Calculated properties

crystal  space group  system  theory  volume [Å³ per atom]  measured
MoP  P-6m2  -  PET-OMAD-S (machine-learned potential)  14.1  volume = 14.35 Å³/atom (diffraction)
Be<sub>2</sub>MgN<sub>2</sub>  P-3m1, No. 164  -  PBEsol  7.6  volume = 7.70 Å³/atom (diffraction)
elemental silver (Ag)  -  -  PET-MAD-S 1.6 (machine-learned potential)  17.5  volume = 16.87 Å³/atom (diffraction)
alpha-quartz germania  -  -  PET-OMat-S (machine-learned potential)  14.4  volume = 13.54 Å³/atom (298 K, diffraction)
MoTa  P4/nmm, No. 129  -  PBEsol  16.4  -
rock-salt ZrC  Fm-3m  -  BLYP  13.5  volume = 12.98 Å³/atom (298 K, diffraction)
Al4P3As  R3m  -  PBE  21.6  -
hcp magnesium metal  P6<sub>3</sub>/mmc, No. 194  +4.5% equibiaxial strain in (10-10)  PBEsol  23.7  unstrained Mg (P63/mmc): volume = 23.24 Å³/atom (diffraction)
hexagonal diamond Si  P63/mmc  -  PET-OMat-S (machine-learned potential)  20.4  Si (Fd-3m): volume = 20.02 Å³/atom (diffraction)
zinc-blende InP  F-43m  -  SCAN  25.4  volume = 25.27 Å³/atom (diffraction)
aluminum nitride (AlN)  -  +1% equibiaxial strain in (0001)  LDA  10.4  unstrained AlN (P63mc): volume = 10.43 Å³/atom (diffraction)
D022 vanadium trialuminide  -  +3% [110] uniaxial strain  LDA  14.2  -
cubic boron nitride  -  +1% equibiaxial strain in (110)  GFN1-xTB (tight binding)  6.0  unstrained BN (F-43m): volume = 5.91 Å³/atom (diffraction)
AlB2-type MgB2  P6/mmm  -  PBEsol  9.5  volume = 9.68 Å³/atom (diffraction)
KZnAs  P63/mmc  -  PET-OMat-S (machine-learned potential)  27.4  volume = 26.43 Å³/atom (diffraction)
ordered ScSb<sub>0.5</sub>P<sub>0.5</sub>  P4/mmm, No. 123  -  PET-OMAD-S (machine-learned potential)  21.4  -
cooperite (platinum monosulfide)  -  -2.25% [001] uniaxial strain  revTPSS  18.6  unstrained PtS (P42/mmc): volume = 18.36 Å³/atom (diffraction)
zinc-blende boron phosphide  F-43m, No. 216  -  PET-MAD-S 1.6+D3(BJ) (machine-learned potential)  11.6  volume = 11.77 Å³/atom (diffraction)
aluminum antimonide (AlSb)  -  -  optB88-vdW  30.1  volume = 28.86 Å³/atom (diffraction)
B1 thallium(I) chloride  -  -  PBE  34.7  TlCl (Pm-3m): volume = 29.68 Å³/atom (diffraction)
CHf<sub>2</sub>O  R-3m, No. 166  -  MACE-MPA-0 (machine-learned potential)  12.2  -
NaTl-type LiZn  Fd-3m  -  optB88-vdW  14.2  volume = 15.14 Å³/atom (diffraction)
cristobalite-type BPO4  I-4  at 4.5 GPa  PBE+D3(BJ)  9.8  BPO4 (I-4) at ambient pressure: volume = 10.38 Å³/atom (diffraction)
lithium metal (Li)  Fm-3m, No. 225  -  AM05  20.1  volume = 21.35 Å³/atom (diffraction)